Computed values

[r2SCAN+D3(BJ)] C5H4N2O3S2 [P-1]: conduction-band effective mass = 2.32 m_0
[SevenNet-0 (machine-learned potential)] Ruddlesden-Popper Sr2TiO4 [I4/mmm]: heat of formation = -3.09 eV/atom; vs observed: formation enthalpy = -2288 kJ/mol (298 K, Kubaschewski's thermochemical tables)
[B1WC] C10H8BrSb3O2 [P21/m]: computed direct band gap = 0.966 eV
[HSE06] K2In [P6/mmm]: mean atomic volume = 42.3 Å³/atom